DFT results

hexagonal CoCu2Se3 (P-6m2, No. 187)
functional: DFT-PBE
formation energy: -0.04 eV atom⁻¹

Nb2MnCoSb2 (R3m)
functional: DFT-PBE
calculated direct band gap: 0.302 eV

orthorhombic AlGa2N3 (Imm2, No. 44), under uniaxial strain of +2% in the [010] direction
functional: PET-OMat-S (machine-learned potential)
volume: 11.5 Å³/atom

monoclinic O6Si2Sn (C2, No. 5), (001)-plane biaxial strain: -1.6%
functional: PBE0@PBE
calculated direct band gap: 6.222 eV

B3 silver monochloride
functional: DFT-PBEsol
E − E_rocksalt: 16.94 meV atom⁻¹

orthorhombic Ga2LaNi (Cmmm, No. 65), under uniaxial strain of +2.4% in the [010] direction
functional: DFT (r2SCAN)
calculated energy band gap: 0.00 eV

Sn2Hf2S7Se (P3m1)
functional: DFT (LDA)
calculated direct band gap: 0.962 eV

orthorhombic DyGa4Ni (Cmcm, No. 63)
functional: DFT-PBE
volume: 17.2 Å³/atom

rhombohedral BiLi3S3 (R3c, No. 161), 10 GPa
functional: DFT (r2SCAN)
volume: 16.0 Å³/atom

Pd3Pt3GeSi2 (P-6)
functional: MACE-MPA-0 (machine-learned potential)
remark: without LO-TO splitting
highest-frequency Γ mode without LO–TO splitting: 335 1/cm

orthorhombic AsIn3PSb (Imm2, No. 44)
functional: r2SCAN+D3(BJ)
aggregate shear-wave velocity VS: 2.253 km/s
elastic Debye temperature θD: 243.1 K

trigonal HfO9Pb3TiZr (P3m1, No. 156), (0001)-plane biaxial strain: +1%
functional: DFT (r2SCAN)
reciprocal of the direction-averaged inverse hole effective mass: 0.730 mₑ
strain energy Es: 2.347 meV atom⁻¹
average in-plane stress (σxx + σyy)/2 (tensile > 0): 2.976 GPa

monoclinic As3Nb2P5W2 (Cm, No. 8), under uniaxial strain of +2% in the [010] direction
functional: DFT (r2SCAN)
volume: 16.4 Å³/atom

rhombohedral Al3O6Sc (R3, No. 146)
functional: DFT-PBEsol
calculated direct band gap: 4.675 eV

WMo3S4Se4 (Pm), -2% biaxial strain in the (001) plane
functional: PET-OMAD-S+D3(BJ) (machine-learned potential)
volume: 17.1 Å³/atom

trigonal Ga2Se3TeTl2 (P3m1, No. 156)
functional: SevenNet-0+D3(BJ) (machine-learned potential)
VRH shear modulus G: 7.42 GPa
Hill Young's modulus EH: 20.33 GPa
stiffness matrix element C11: 52.00 GPa
stiffness matrix element C12: 24.49 GPa
stiffness matrix element C13: 15.28 GPa
stiffness matrix element C33: 31.12 GPa

Hg3STe2 (P3m1), +1.5% uniaxial strain along [0001]
functional: PET-OMAD-S (machine-learned potential)
volume: 31.6 Å³/atom

tetragonal FeLaO6Ti2 (I-42m, No. 121)
functional: PBE+U
magnetization M: 0.38 Bohr magnetons per atom

MoTiTe4 (P4/mmm), +0.75% biaxial strain in the (001) plane
functional: WC
calculated energy band gap: 0.00 eV

monoclinic CGeSi2 (Cm, No. 8)
functional: RPBE+SOC
remark: doubtful: it includes the strain energy of another functional's geometry
formation energy: 0.21 eV atom⁻¹

cubic Ba2BiO6Sb
functional: DFT (r2SCAN)
volume: 15.8 Å³/atom
observed: volume 15.79 Å³/atom (diffraction)

vanadium(IV) sulfide (VS2), two-dimensional crystal, in the TaS2 lattice
functional: DFT-PBE
largest single-site spin moment (m_max): 0.880 Bohr magnetons
density of states within about 0.2 eV of the Fermi energy: 0.331 states/eV per atom
DOS spin polarization near EF: -39.81 %

AgCuPdSn (F-43m)
functional: r2SCAN+rVV10
density of states within about 0.2 eV of the Fermi energy: 0.300 states/eV per atom
avg. Fermi velocity vF: 11.19 10⁵ m/s
stiffness matrix element C11: 133.8 GPa
stiffness matrix element C12: 136.4 GPa
stiffness matrix element C44: 62.00 GPa

cubic CdSnZn2 (F-43m, No. 216)
functional: RPBE
volume: 21.8 Å³/atom